Simulation summary

tetragonal MoAg₄ (I4/mmm, #139); vdW-DF-cx (remark: doubtful: it includes the strain energy of another functional's geometry); E_f: 0.24 eV atom⁻¹
orthorhombic lead monoxide, uniaxial strain ∥ [001]: -0.8%; HSE06+D3; cell volume per atom: 20.0 Å³ per atom; vs measured: unstrained PbO (Pbcm): volume = 19.22 Å³/atom (diffraction)
BeCu4S5 (R3m), +1% biaxial strain in the (11-20) plane; r2SCAN; out-of-plane strain normal to (11-20): -1.042 %
A15 Ta₃Sn; r2SCAN-L; DOS near EF (about ±0.2 eV): 1.120 states/eV per atom
tetragonal Fe₃GeO₄ (I-42m, #121); LDA (remark: not the ground state); calculated Eg: 0.00 eV
tetragonal WNi₄ (I4/m, #87); PET-OMat-S (machine-learned potential); G_Hill: 90.00 GPa; VRH Young's modulus: 237.9 GPa; C11: 313.4 GPa; C12: 156.9 GPa; C13: 189.8 GPa; C33: 300.5 GPa; vs measured: WNi4 (alloy, Fm-3m): Young's modulus = 253 GPa (film, nanoindentation)
monoclinic sodium hydrogen selenide (NaHSe) (Cc, #9); PBEsol; lowest q = 0 optical phonon frequency ν_opt (minus sign if imaginary): 48.01 cm-1; average ε∞: 3.009; E_onset (α = 10 μm⁻¹): 4.189 eV; R at 589 nm: 10.30 %; 589 nm refractive index: 1.945; optical extinction coefficient at a wavelength of 589 nm: 0.000
trigonal ordered TaW₄.₅Mo₀.₅ (P-3m1, #164), under biaxial strain of -0.8% in the (11-20) plane; r2SCAN; out-of-plane strain normal to (11-20): 0.708 %
trigonal HgZn₂S₂Se (P3m1, #156); MACE-MPA-0 (machine-learned potential); lowest q = 0 optical phonon frequency ν_opt (minus sign if imaginary): 32.75 cm-1
C7H7NO2S4 (P21/c), at 3 GPa; HSE06+D3; calculated smallest valence-to-conduction band gap at the same k-point: 2.108 eV
tetragonal LiSr₂CuO₄ (P4/mmm, #123); r2SCAN; hole effective mass (harmonic mean over directions): 1.021 m_e
tetragonal ordered In₀.₈Al₀.₂P₀.₆As₀.₄ (I-4m2, #119); MACE-MPA-0 (machine-learned potential); G_Hill: 27.48 GPa; VRH Young's modulus: 72.34 GPa; C11: 111.3 GPa; C12: 31.75 GPa; C13: 55.26 GPa; C33: 83.65 GPa
TiNiCo2 (P4/mmm); SevenNet-l3i5 (machine-learned potential) (remark: doubtful: it relaxed to a cell whose proportions differ from the given one's by over 8%); cell volume per atom: 11.6 Å³ per atom
orthorhombic ordered Hg₀.₇₅Zn₀.₂₅S (Amm2, #38); PBEsol; volumetric mass density: 6.927 g/cm^3; average nearest-neighbor distance ⟨dNN⟩: 2.439 angstrom; length of lattice vector a: 4.049 angstrom; lattice constant b: 8.148 angstrom; lattice parameter c: 11.56 angstrom; average distance from the S site to its 4 nearest neighbors: 2.496 angstrom
CS2 (Pbcn), at 2 GPa; r2SCAN+D3(BJ); electron band mass: 1.02 m_e
orthorhombic PbCdSn₂Se₄ (Cccm, #66); r2SCAN; calculated Eg: 0.00 eV
Mg2HgCdTe4 (P3m1), on the lattice of Mg2HgZnTe4; M08-SO; calculated smallest valence-to-conduction band gap at the same k-point: 2.940 eV; median optical excitation energy: 7.026 eV
C10H8I2N2Pt (C2/c), at 1 GPa; r2SCAN+D3(BJ)-ATM; hole effective mass (harmonic mean over directions): 2.514 m_e
orthorhombic Ti₆CrSb₂ (Amm2, #38), P = 12 GPa; PBEsol; cell volume per atom: 15.8 Å³ per atom
triclinic Pb₄H₆Cl₁₀Si₄ (P-1, #2), uniaxial strain ∥ [100]: -3.6%; r2SCAN+D3(BJ); length of lattice vector a: 6.553 angstrom; lattice constant b: 9.614 angstrom; lattice parameter c: 9.929 angstrom; volumetric mass density: 3.612 g/cm^3; average nearest-neighbor distance ⟨dNN⟩: 1.935 angstrom; shortest Pb–neighbor distance in the first coordination shell: 1.763 angstrom
trigonal Rb₂CuMnCl₆ (P-3m1, #164); MACE-MPA-0 (machine-learned potential); cell volume per atom: 26.9 Å³ per atom
monoclinic LaCe₂Sn₃Bi₆ (C2/m, #12), uniaxially strained by +3% along [010], zero transverse strain; r2SCAN; DOS near EF (about ±0.4 eV): 1.454 states/eV per atom; E_strain: 6.086 meV per atom; uniaxial normal stress (compression negative): 2.047 GPa
C9H6AuClN3PS3 (P-1), at 4 GPa; BLYP+D3(BJ); hole effective mass (harmonic mean over directions): 1.705 m_e
tetragonal ScMnFe₂C (P4/mmm, #123); r2SCAN (remark: doubtful); cell volume per atom: 12.9 Å³ per atom
TiIr (Pm-3m); HSE06; DOS near EF (about ±0.2 eV): 0.771 states/eV per atom; average electron speed at the Fermi level: 7.246 10⁵ m/s
cubic Rb₂ScRuO₆ (Fm-3m, #225), lattice parameters set to K₂ScRuO₆ values; PBEsol; DOS near EF (about ±0.2 eV): 0.385 states/eV per atom; G_Hill: 93.43 GPa; VRH Young's modulus: 236.0 GPa; C11: 319.7 GPa; C12: 89.16 GPa; C44: 81.17 GPa
orthorhombic Ag₂SnSe₃ (Cmc2₁, #36), under biaxial strain of -4.5% in the (001) plane; HSE06; calculated smallest valence-to-conduction band gap at the same k-point: 0.582 eV
PX-phase PTO; r2SCAN; calculated smallest valence-to-conduction band gap at the same k-point: 2.616 eV
tetragonal RhNi₄ (I4/mmm, #139); rVV10; vL (polycrystal): 5.849 km/s; transverse sound velocity vt of the polycrystalline aggregate: 3.156 km/s; Debye temperature ΘD from the average sound velocity: 459.4 K
triclinic Sr₆FeCoC₈ (P-1, #2); PBEsol+DMFT; largest screened d-shell local moment in the paramagnetic phase: 1.098 Bohr magnetons; largest instantaneous d-shell magnetic moment: 1.786 Bohr magnetons; mass enhancement m*/m: 2.294
alpha-cristobalite silicon dioxide (P4₁2₁2, #92); vdW-DF-cx; electron band mass: 0.57 m_e; vs measured: SiO2 (amorphous): electron mass = 0.5 m_e (film, tunnelling effective mass, thermally grown thin oxide, Fowler-Nordheim tunnelling)
tetragonal Y₂S₂Te (I4/mmm, #139); PBEsol; calculated Eg: 0.57 eV